compound & space group & system & experimental value & functional & volume [Å³ per atom] \\
\hline
LiCa2Pt2 & Immm & - & - & r²SCAN & 21 \\
CoGeAsO6 & P42nm & no spin & - & GGA-PBE & 9 \\
Hf2ZnSn2 & Immm & - & - & r²SCAN & 21 \\
Na2Fe3F8 & R3m & - & - & GGA-PBE & 13 \\
Li2CrReO6 & R3 & - & - & r2SCAN+U & 10 \\
KFe(CN)3 & R-3m & - & - & r²SCAN & 15 \\
SiHCl3 & Pnma & - & - & r2SCAN+rVV10 & 24 \\
ZnMn2O3 & I-4m2 & - & - & r²SCAN & 12 \\
ZrCoNi4 & F-43m & - & - & r²SCAN & 12 \\
Mn5FeSi2 & P-4m2 & - & - & r²SCAN & 11 \\
Sr3SiO5 (tristrontium silicate) & I4/mcm & - & Sr3SiO5 (P4/ncc): volume 14.32 Å³/atom (diffraction) & r²SCAN & 14 \\
CaFe4B4 & P42/n & - & - & GGA-PBE & 10 \\